Calculated properties

We ran DFT (r2SCAN) on Fe5B3 in I4/mcm, No. 140 and found that its mass per unit volume is 7.22 g/cm³, its E_hull (compound itself excluded from the hull) is 12 meV per atom, its cohesive energy is 5.48 eV/atom and its electronic DOS g(EF) is 0.46 per eV per atom.
When RbNp3O8 in Cm is calculated with DFT (r2SCAN), the E_form is -3.09 eV/atom.
When Ba2Rh3Pb in R-3m is calculated with DFT (r2SCAN), the average volume per atom is 22.6 Å³/atom.
When Lu2HfN3Cl in P-6m2, No. 187 is calculated with DD-r2SCANH with spin-orbit coupling, the DD-r2SCANH minimum direct gap minus fundamental gap is 0.66 eV.
When arsenic trioxide (As2O3) in Pnn2, No. 34 is calculated with DFT (r2SCAN), the average volume per atom is 14.0 Å³/atom. Measurements on As2O3 (P21/c) find a volume of 16.34 Å³/atom (298 K, diffraction).
When orthorhombic perovskite calcium manganite is calculated with r2SCAN+U, the maximum altermagnetic spin splitting is 0.16 eV, the avg. altermagnetic splitting ΔE_avg is 0.021 eV and the E(lowest non-altermagnetic order) − E(lowest altermagnetic order) is 0.5 meV per magnetic atom.
When BaCaMo2O8 in C2/c, No. 15 is calculated with hybrid DFT (HSE06), the E_form is -2.54 eV/atom.
We ran r2SCAN+rVV10 on Tl2Bi2CuO5 in P4, No. 75 and found that its E_form is -0.99 eV/atom.